{"formula": "B19 VPt", "sg": "Pmma", "xc": "GGA-PBEsol", "remark": "without LO-TO splitting", "maximum zone-center phonon frequency (no LO-TO splitting) [cm-1]": 265}
{"formula": "C3 N6 Sn2 Zn1", "sg": "C2/m", "case": "at 16 GPa", "xc": "rev-vdW-DF2", "min. optical phonon freq. at Γ (imag. as negative) [cm-1]": -142.5}
{"formula": "Ga2AlNSb2", "sg": "Imm2", "xc": "optB86b-vdW", "cell volume per atom [Å³ per atom]": 21.4}
{"formula": "Ac2 Cs2 S3 Se1", "sg": "Pm", "case": "+1.6% uniaxial strain along [100]", "xc": "r²SCAN", "longest Ac–neighbour distance in the first coordination sphere [angstrom]": 3.155, "average transverse strain [%]": -0.431}
{"formula": "Ag3Si (silver silicide)", "sg": "Cmmm", "xc": "r²SCAN", "cell volume per atom [Å³ per atom]": 16.7}
{"formula": "intermetallic Pd3Zn", "sg": "Pm-3m", "case": "-1.5% biaxial strain in the (001) plane", "xc": "WC", "cell volume per atom [Å³ per atom]": 14.2}
{"formula": "intermetallic IrPt3Sn8", "sg": "Pm-3m", "xc": "WC", "remark": "doubtful", "average DOS within approximately ±0.4 eV of the Fermi level [states/eV per atom]": 0.387}
{"formula": "AlSb (aluminum antimonide)", "case": "-1.2% biaxial strain in the (001) plane", "experimental value": "unstrained AlSb (F-43m): highest zone-centre phonon = 319 cm⁻¹ (infrared reststrahlen reflectivity)", "xc": "r²SCAN", "remark": "without LO-TO splitting", "maximum zone-center phonon frequency (no LO-TO splitting) [cm-1]": 322}
{"formula": "B1 C2 Ga3 Rh4 Y2", "sg": "Amm2", "xc": "r²SCAN", "average distance between each Ga atom and its closest neighbour [angstrom]": 1.888}
{"formula": "C40 VSi2", "sg": "P6_222", "case": "+2.25% shear strain between [11-20] and [1-100]", "xc": "LDA (VWN)", "average DOS within approximately ±0.2 eV of the Fermi level [states/eV per atom]": 0.582}
{"formula": "LiCu2Ge (lithium copper germanide)", "sg": "Fm-3m", "case": "on the lattice of LiAg2Ge", "xc": "DFT-LDA", "average DOS within approximately ±0.2 eV of the Fermi level [states/eV per atom]": 0.269, "average vF [10⁵ m/s]": 9.324, "C11 [GPa]": 32.76, "C12 [GPa]": 19.33, "C44 [GPa]": -56.50}
{"formula": "intermetallic TiIrZnAl", "sg": "F-43m", "case": "-3% uniaxial strain along [111], other dimensions held", "xc": "PET-OMat-S (machine-learned potential)", "energy relative to the unstrained structure [meV/atom]": 13.94, "tension-positive uniaxial stress [GPa]": -10.71}